{"compound": "RaMgGe", "space_group": "#129", "method": "r²SCAN", "density [g/cm³]": 5.86, "energy above competing phases [meV/atom]": -106, "cohesive energy [eV/atom]": 2.89, "states at Fermi level [per eV per atom]": 0.08}
{"compound": "anatase-type zirconium oxide", "method": "GGA-PBEsol", "volume [Å³/atom]": 14.2, "experimental value": "ZrO2 (P21/c): volume 11.72 Å³/atom (diffraction)"}
{"compound": "Bi2W4SeS7Cl6", "space_group": "#143", "system": "(0001)-oriented surface", "method": "r²SCAN", "surface energy [J/m2]": 0.02}
{"compound": "La2CdPdO6", "space_group": "#14", "method": "r²SCAN", "net moment [μB/atom]": 0.00}
{"compound": "UCo3Be2", "space_group": "#191", "method": "r²SCAN", "largest atomic moment [μB]": 1.95, "magnetisation [T]": 0.01, "size of the spin polarisation at Fermi level [%]": 38}
{"compound": "Pb8La4V5S22", "space_group": "P-1", "method": "r2SCAN+rVV10", "shear modulus [GPa]": 23, "Young's modulus [GPa]": 60}
{"compound": "Ba4Hf3O10", "space_group": "#139", "method": "r²SCAN", "net moment [μB/atom]": 0.00}
{"compound": "Heusler Fe2VAl", "method": "r²SCAN", "volume [Å³/atom]": 11.3}
{"compound": "ordered Ta0.5Nb0.5", "space_group": "#131", "system": "(210)-oriented surface", "method": "r²SCAN", "surface energy [J/m2]": 2.42}
{"compound": "Ba2LaSc2O6", "space_group": "#139", "method": "r²SCAN", "remark": "the magnetic order is undecided", "largest atomic moment [μB]": 0.08, "magnetisation [T]": 0.05, "size of the spin polarisation at Fermi level [%]": 63}
{"compound": "B6O3N4", "space_group": "#157", "system": "(0001)-oriented surface", "method": "r²SCAN", "surface energy [J/m2]": 0.06}
{"compound": "ThMn26Co27", "space_group": "Pm-3m", "method": "r²SCAN", "density [g/cm³]": 8.45, "energy above competing phases [meV/atom]": 75, "cohesive energy [eV/atom]": 4.14, "states at Fermi level [per eV per atom]": 0.70}
{"compound": "Ti2Au", "space_group": "#139", "system": "(105)-oriented surface", "method": "r²SCAN", "surface energy [J/m2]": 1.90}
{"compound": "Be4TeO7", "space_group": "#186", "system": "(21-30)-oriented surface", "method": "r²SCAN", "ionization energy [eV]": 7.24}
{"compound": "alpha-Y2Si2O7", "space_group": "P-1", "method": "r²SCAN", "density [g/cm³]": 4.37, "energy above competing phases [meV/atom]": 7, "cohesive energy [eV/atom]": 6.90, "experimental value": "density 4.18 g/cm³ (α, theoretical (X-ray) density)"}
{"compound": "Mg3W2O10", "space_group": "#60", "method": "r²SCAN", "volume [Å³/atom]": 11.2}